Computed values

Compound	Symmetry	System	Functional	Remark	Result	experimental value
C$_{12}$H$_{32}$N$_2$O$_9$	C2	-	HSE03	-	computed band gap 6.37 eV	-
Ni$_5$Pd	P4/mmm	FM spin arrangement	DFT-PBEsol	-	net magnetic moment 0.57 μB per atom	-
LaYFe2CSi2	Cm	+2.4% uniaxial strain along [010]	hybrid DFT (HSE06)	-	volume 16.3 Å³ per atom	-
FeGa$_{12}$	Im$\bar{3}$	-	DFT-PBEsol	-	density of states within about 0.4 eV of the Fermi level 0.379 states/eV per atom	-
Ca3GeSe4	P4/mmm	on the lattice of Ca3SnSe4	DFT (r2SCAN)	-	elastic constant C33 97.37 GPa; elastic constant C44 25.75 GPa; Poisson's ratio (Hill average) 0.205; longitudinal speed of sound in a polycrystal 4.681 km/s; transverse speed of sound in a polycrystal 2.850 km/s; elastic Debye temperature 313.8 K	-
PbSnO$_3$	R3c	-	DFT (r2SCAN)	-	onset of strong absorption (10 per μm) 3.755 eV; reflectance at 589 nm 17.34 %; refractive index at 589 nm 2.427; extinction coefficient at 589 nm 0.000; refractive index at 193 nm 2.534; extinction coefficient at 193 nm 1.498	-
Cu$_3$Ag$_6$In$_2$	C2/m	-	MS1	doubtful: it includes the strain energy of another functional's geometry	formation energy 0.02 eV per atom	-
IrRh$_6$Cd	P4/mmm	-	hybrid DFT (HSE06)	-	elastic constant C44 154.5 GPa; Poisson's ratio (Hill average) 0.269; longitudinal speed of sound in a polycrystal 5.701 km/s; transverse speed of sound in a polycrystal 3.205 km/s; elastic Debye temperature 438.6 K	-
CaZrO3	P4/mbm	-	hybrid DFT (HSE06)	-	volume 13.2 Å³ per atom	CaZrO3 (Pm-3m): volume 12.99 Å³/atom (diffraction)
SrRuFeO$_6$	P$\bar{3}$1c	-	DFT (r2SCAN)	-	computed band gap 0.30 eV	-
half-Heusler YNiBi	F-43m	-2% biaxial strain in the (001) plane	optB88-vdW	-	energy relative to the unstrained cell 11.90 meV/atom; mean in-plane stress, positive in tension -4.388 GPa	-
ordered HgSnS$_{0.5}$Te$_{1.5}$	Pmmm	-	PET-OMAD-S (machine-learned potential)	-	formation energy -0.21 eV per atom	-
TiAl2	Cmmm	at 3 GPa	DFT (r2SCAN)	-	density of states within about 0.2 eV of the Fermi level 0.395 states/eV per atom	-
Cu$_2$NiO$_2$	C2/c	90° magnetic spiral	DFT (LDA)	-	net magnetic moment 0.00 μB per atom	-
Ta3In2Te6	R32	-	DFT-PBEsol	-	formation energy -0.28 eV per atom	-
LuBiAl$_2$O$_6$	P4/mmm	-	TM	-	volume 10.2 Å³ per atom	-
Cu$_2$SnTe$_3$	Imm2	+1.5% isotropic strain within the (010) plane	HISS	-	volume 29.3 Å³ per atom	-
PSF$_3$	Pmn2$_1$	external pressure of 8 GPa	AK13	-	mean electron effective mass 2.93 electron masses	-
Hf$_2$GaC	R3m	-	DFT (r2SCAN)	-	elastic Debye temperature 397.6 K	-
Sn$_3$Pb$_3$STe$_5$	Cm	-2.4% isotropic strain within the (001) plane	hybrid DFT (HSE06)	-	volume 31.8 Å³ per atom	-
IrNi7	Fm-3m	-1.5% uniaxial strain along [001]	DFT (r2SCAN)	-	net magnetic moment 0.73 μB per atom	-
Sn$_3$HfS$_3$Se$_5$	P3m1	-	rev-vdW-DF2	-	hole mass (harmonic mean over directions) 0.686 m_e	-
Ag$_3$TlGa$_2$Se$_6$	I$\bar{4}$	-	DFT-PBEsol	-	shear modulus (Hill average) 16.28 GPa; Young's modulus (Hill average) 44.53 GPa; elastic constant C11 70.86 GPa; elastic constant C12 50.24 GPa; elastic constant C13 49.10 GPa; elastic constant C33 66.75 GPa	-
Sr$_2$IrRhZn$_4$	Amm2	applied [001]–[100] shear of +2.25%	DFT (LDA)	-	density of states within about 0.2 eV of the Fermi level 0.498 states/eV per atom	-